Simulation summary

Crystal  Space group  System  Functional  Remark  Result  experiment
Hf₆PtAl₂  P6̄2m  under uniaxial strain of -0.8% in the [11̄00] direction  MVS  -  calculated E_gap 0.00 eV  -
Sr₂Co₂CuO₅  Amm2  -  DFT-HSE06  doubtful: the cells may be in different spin or electronic states, so their differences needn't come from the stated change  maximum atom-resolved spin moment 2.646 μB  -
Fe₃Pt₁₂Al  P4/mmm  under biaxial strain of +1.5% in the (001) plane  HISS  -  density of states within about 0.4 eV of the Fermi energy 0.300 states/eV per atom; degree of spin polarisation around E_F -16.54 %; maximum atom-resolved spin moment 4.005 μB  -
YGaPbSi  P4/mmm  -  WC  -  density of states within about 0.2 eV of the Fermi energy 0.475 states/eV per atom  -
Sc2Hf2Pd9Pt3  C2/m  -  r2SCAN-L  doubtful: it includes the strain energy of another functional's geometry  ΔE relative to the I4/mmm configuration 0.361 meV/atom  -
ZnAl2C  R-3m  -  DFT-HSE06  -  calculated E_gap 0.00 eV  -
B11 TiAu  P4/nmm  -1.6% uniaxial strain along [001]  CHGNet 0.3.0 (machine-learned potential)  doubtful: it relaxed to a cell whose proportions differ from the given one's by over 8%  atomic volume 17.3 A^3/atom  unstrained TiAu (Pm-3m): volume = 17.23 Å³/atom (diffraction)
alpha-nitrogen  Pa3̄  under 1.5 GPa pressure  rev-vdW-DF2  doubtful: the pseudopotential, basis or grid may have caused an error  calculated E_gap 6.71 eV  N2 (Pa-3): optical gap = 8.5 eV (film, 6 K, VUV absorption)
AgAlO2  P63/mmc  +2.25% shear strain between [0001] and [11-20]  MACE-MPA-0 (machine-learned potential)  -  total energy per atom referenced to zero strain 0.582 meV/atom; shear component of the stress tensor 0.719 GPa  -
monoclinic zirconia  P2₁/c  -  HSE06@PBE  -  calculated E_g^dir 5.603 eV  smallest direct gap = 5.3 eV (monoclinic, electron energy loss spectroscopy)
HfSi₄C₅  R3m  -  GFN1-xTB (tight binding)  -  atomic volume 12.3 A^3/atom  -
Os4FeGa5  P4/mmm  -1.6% biaxial strain in the (110) plane  DFT-PBEsol  doubtful  total energy per atom referenced to zero strain 10.03 meV/atom  -